Simulation summary

ScTlS2 in No. 194, (11-20) face, 3.8 Å film by DFT-r2SCAN → electron affinity χ 3.07 eV
NaInSe2 in R-3m, (11-20) surface, 4.0 Å film by DFT (LDA) → electron affinity χ 3.65 eV
wurtzite InSb, (10-10) face, 4.0 Å film by HSE06+D3(BJ) → electron affinity χ 3.40 eV [expt.: InSb (F-43m): electron affinity 4.59 eV]
cubic AlAs, (110) face, 10.1 Å film by DFT-r2SCAN → electron affinity χ 4.49 eV [expt.: AlAs (F-43m): electron affinity 3.5 eV (300 K)]
RbF in No. 225, (001) face, 5.5 Å film by LAK → electron affinity χ 0.43 eV
TaVO5 in Pmn21, (100) surface, 5.6 Å film by DFT-PBEsol → electron affinity χ 5.04 eV
GaAl4As5 in I-4, (100) surface, 18.0 Å film by PBE+D3 → electron affinity χ 4.29 eV
LaLuN2 in No. 123, (110) face, 5.0 Å film by DFT (LDA) → electron affinity χ 2.40 eV
Li2CoTiO4 in C2/m, (010) surface, 5.9 Å film by DFT-PBE → electron affinity χ 4.42 eV
ZnTe in No. 216, (110) face, 6.6 Å film by DFT-PBE → electron affinity χ 3.55 eV [expt.: ZnTe (cubic, F-43m): electron affinity 3.53 eV (298 K)]
InGaS3 in R32, (10-10) surface, 5.5 Å film by HSE06@PBE → electron affinity χ 4.09 eV
Al2AsSb in No. 160, (11-20) face, 6.2 Å film by DFT-HSE06 → electron affinity χ 4.88 eV
rhombohedral Al4C3 in R-3m, (11-20) surface, 8.3 Å film by DFT (LDA) → electron affinity χ 4.02 eV
Sb2S3 in No. 166, atomically thin sheet, 2 layers by DFT (LDA) → electron affinity χ 5.46 eV
R8 Si in No. 148, (10-11) face, 19.8 Å film, hydrogen-capped by DFT-HSE06 → electron affinity χ 3.84 eV
zinc-blende InP in F-43m, (110) surface, 16.6 Å film by DFT-PBE → electron affinity χ 4.13 eV [expt.: electron affinity 4.38 eV (single crystal, (110) face, photoelectric threshold minus gap)]
scheelite-type ZrGeO4, (001) face, 5.3 Å film by DFT-PBE → electron affinity χ 3.89 eV
B4N3P in No. 8, (010) face, 5.5 Å film by DFT-r2SCAN (remark: doubtful: the cells may differ in a second way, such as a distortion that only some of them made, so their differences needn't come from the stated change) → electron affinity χ 2.77 eV
HfZrO3Te in No. 25, atomically thin sheet, 2 layers by PBE+D3(BJ) (remark: doubtful) → electron affinity χ 4.14 eV
InGaAs2 in No. 31, (100) face, 16.5 Å film by DFT-PBEsol → electron affinity χ 4.23 eV
Sc3Sb3Se2STe6, atomically thin sheet by DFT-r2SCAN (remark: doubtful) → electron affinity χ 3.25 eV
InAlN2 in P3m1, (11-20) surface, 4.9 Å film by DFT (LDA) → electron affinity χ 4.68 eV
Ga2NAs in P3m1, (11-20) surface, 5.4 Å film by r2SCAN+rVV10 → electron affinity χ 4.47 eV
hexagonal La2O3 in P-3m1, (0001) surface, 6.0 Å film by HSE06@PBE → electron affinity χ 1.26 eV [expt.: La2O3 (P-3m1): electron affinity 1.9 eV]
HfSi4C5 in No. 82, (100) face, 14.1 Å film by DFT-PBEsol → electron affinity χ 4.99 eV
Mo2SSe3 in No. 31, atomically thin sheet, 2 layers by DFT (LDA) (remark: doubtful) → electron affinity χ 4.65 eV
GaSe, sheet by DFT (LDA) → electron affinity χ 3.95 eV
InAs in No. 205, (001) face, 11.3 Å film by HSE03 → electron affinity χ 4.29 eV [expt.: InAs (phase not stated): electron affinity 4.9 eV (vacuum-cleaved surface)]
InGaAlAs3, (10-10) film, about 7 Å thick (on the ordered crystal's own axes), with Sb for the outermost As by DFT-PBEsol → electron affinity χ 3.91 eV
Al5InTe3Se3, atomically thin sheet by DFT-r2SCAN (remark: doubtful) → electron affinity χ 3.85 eV
MoWTe4, atomically thin sheet by DFT-r2SCAN → electron affinity χ 3.84 eV
rutile GeO2, (100) face, 6.6 Å film by LAK → electron affinity χ 5.72 eV